Calculations on rhombohedral sodium niobate (space group R3c) with LDA yield a lattice constant a of 5.413 Å, a lattice constant c of 13.56 Å and a mass per unit volume of 4.744 g/cm3. Measurements on it find a = 5.486, c = 13.73 Å (84 K, diffraction). Measurements on NaNbO3 (perovskite type) find a density of 4.556 g/cm³ (X-ray cell volume).

With PBEsol, we obtain for monoclinic TiMnSi$_2$ (space group P2$_1$) (+1% uniaxial strain along [001]) a lattice constant a of 4.625 Å, a b-axis lattice constant of 4.752 Å, a lattice constant c of 4.707 Å, a mass per unit volume of 5.110 g/cm3, a mean nearest-neighbour distance of 2.366 Å and a minimum distance from Mn to its nearest neighbors of 2.263 Å.

Calculations on C54 titanium disilicide (+3.6% biaxial strain in the (001) plane) with PBEsol yield a lattice constant a of 4.933 Å, a b-axis lattice constant of 8.477 Å, a lattice constant c of 8.424 Å, a mass per unit volume of 3.923 g/cm3, a mean nearest-neighbour distance of 2.537 Å and a minimum distance from Ti to its nearest neighbors of 2.545 Å. In the lab, TiSi2 (Fddd) shows a = 4.8, b = 8.268, c = 8.552 Å (diffraction, on the paper's own axes). In the lab, unstrained TiSi2 (Fddd) shows a density of 4 g/cm³ (300 K).

With PBE+U, we obtain for orthorhombic KZnFeF$_6$ (space group Imma) a lattice constant a of 7.250 Å, a b-axis lattice constant of 7.510 Å and a lattice constant c of 10.60 Å.

With LDA, we obtain for Hg2Zn2SeSTe2 (space group Pmm2) a lattice constant a of 4.250 Å, a b-axis lattice constant of 16.69 Å, a lattice constant c of 5.984 Å, a mass per unit volume of 7.027 g/cm3 and a mean nearest-neighbour distance of 2.492 Å.

Calculations on triclinic HfNF (space group P-1) (-1% biaxial strain in the (001) plane) with PBE yield a lattice constant a of 5.518 Å, a b-axis lattice constant of 5.557 Å, a lattice constant c of 5.810 Å, a mass per unit volume of 8.629 g/cm3, a mean nearest-neighbour distance of 2.063 Å and a minimum distance from F to its nearest neighbors of 2.098 Å.

Calculations on trigonal CdZnS$_2$ (space group P3m1) (+1% uniaxial strain along [0001]) with PBEsol yield a lattice constant a of 3.926 Å, a lattice constant c of 6.597 Å, a mass per unit volume of 4.563 g/cm3, a mean nearest-neighbour distance of 2.378 Å, a minimum distance from Cd to its nearest neighbors of 2.489 Å and a first-shell Cd bond distance (max.) of 2.522 Å.

With PBE, we obtain for monoclinic HfZrCoP (space group P2$_1$/m) (-2.25% uniaxial strain along [100]) a lattice constant a of 5.112 Å, a b-axis lattice constant of 3.650 Å, a lattice constant c of 7.397 Å, a mass per unit volume of 9.172 g/cm3, a mean nearest-neighbour distance of 2.486 Å and a minimum distance from Zr to its nearest neighbors of 2.667 Å.

Calculations on rhombohedral Sr$_7$NiPt$_2$O$_{12}$ (space group R32) with PBE+U yield a lattice constant a of 9.785 Å and a lattice constant c of 11.68 Å.

Calculations on Co5Pd (space group Amm2) (+1.5% biaxial strain in the (001) plane) with PBEsol yield a lattice constant a of 8.237 Å, a b-axis lattice constant of 2.579 Å, a lattice constant c of 12.84 Å, a mass per unit volume of 9.766 g/cm3, a mean nearest-neighbour distance of 2.446 Å and a minimum distance from Co to its nearest neighbors of 2.385 Å.

Calculations on Ga4C (space group P-43m) with r²SCAN yield a lattice constant a of 4.296 Å, a mass per unit volume of 6.092 g/cm3, a mean nearest-neighbour distance of 2.045 Å and a closest interatomic contact involving gallium of 2.045 Å.

With PBEsol, we obtain for Ga5P2As2Sb (space group Cm) a lattice constant a of 13.26 Å, a b-axis lattice constant of 4.002 Å, a lattice constant c of 9.799 Å, a mass per unit volume of 5.007 g/cm3, a mean nearest-neighbour distance of 2.402 Å and a lattice parameter β (conventional cell) of 119.5 °.